Calculated properties

## TiWNi$_2$Si$_2$ (P2$_1$/m)
PET-OMat-S (machine-learned potential) results
cell volume per atom: 12.9 Å³ per atom

## MoPd$_3$ (I4/mmm)
r2SCAN meta-GGA results
cell volume per atom: 14.8 Å³ per atom

## Co$_3$Ag$_2$Al (C2/m)
DFT (PBEsol) results
cell volume per atom: 13.1 Å³ per atom

## NbNiGe (I4/mmm)
DFT (PBEsol) results
cell volume per atom: 14.0 Å³ per atom

## Ag$_8$CuSn$_2$ (C2/m)
HSE06 hybrid DFT results
cell volume per atom: 18.1 Å³ per atom

## MoCu$_5$ (R32)
DFT (PBEsol) results
cell volume per atom: 12.2 Å³ per atom

## Au$_3$Cu (Pmmm)
DFT (PBEsol) results
cell volume per atom: 15.8 Å³ per atom
expt.: Au3Cu (Pm-3m): volume = 15.76 Å³/atom (diffraction)

## FrAgSnCl$_2$F$_4$ (C2)
PET-MAD-S 1.6+D3(BJ) (machine-learned potential) results
cell volume per atom: 24.9 Å³ per atom

## VCr3Rh20 (Fmm2)
r2SCAN+rVV10 results
cell volume per atom: 13.3 Å³ per atom

## hcp Y (P6$_3$/mmc)
DFT (PBEsol) results
cell volume per atom: 31.4 Å³ per atom
expt.: volume = 33.79 Å³/atom (diffraction)

## Ag$_4$AlGa$_3$S$_8$ (C2)
PET-OMAD-S (machine-learned potential) results
cell volume per atom: 20.9 Å³ per atom

## TaNb2Se3 (R32)
DFT (PBEsol) results
cell volume per atom: 17.2 Å³ per atom